Simulation summary

cobalt metatitanate in Pnma
functional: DFT-PBEsol
highest spin magnetic moment among all atomic sites: 2.497 μ_B
measured: CoTiO3 (ilmenite, R-3): ordered moment = 3.08 μB (for Co, 1.5 K, neutron powder diffraction)

LaMnSbO6 in P312
functional: DFT-PBEsol
highest spin magnetic moment among all atomic sites: 2.693 μ_B
magnetocrystalline anisotropy energy (MAE, easy axis positive): 0.001 meV/atom
magnetocrystalline anisotropy energy density (positive for an easy axis): 0.013 MJ/m³
orbital moment of the most magnetic element: -0.022 μ_B

Hf2Mo2TiO10 in R3m
functional: TPSS
highest spin magnetic moment among all atomic sites: 1.777 μ_B

BaFeSbO6 in P312, in the ferromagnetic phase
functional: DFT-r2SCAN
highest spin magnetic moment among all atomic sites: 2.547 μ_B

VPd5Te in P4/mmm, +0.75% axial strain in the [001] direction
functional: DFT-HSE06
highest spin magnetic moment among all atomic sites: 1.940 μ_B

AgNiRhCl6 in P-31m, constrained to the KNiRhCl6 lattice
functional: vdW-DF-cx
highest spin magnetic moment among all atomic sites: 1.427 μ_B

NdBi2O4Cl in P4/mmm
functional: BEEF-vdW
highest spin magnetic moment among all atomic sites: 2.859 μ_B

nickel orthogermanate in Fd-3m, +3% axial strain in the [110] direction
functional: DFT-r2SCAN
highest spin magnetic moment among all atomic sites: 1.662 μ_B
strain energy Es: 6.146 meV/atom
tension-positive uniaxial stress: 6.851 GPa
measured: unstrained Ni2GeO4 (cubic, Fd-3m): ordered moment = 2.2 μB (for Ni, 4.2 K)